Computed values

rock-salt CdO
functional: PBE+D4
V/N: 13.3 Å³ per atom
measured: volume = 12.94 Å³/atom (diffraction)

ZrTiN2 [P4/mmm], +2.25% biaxial strain in the (100) plane
functional: PBE
V/N: 11.4 Å³ per atom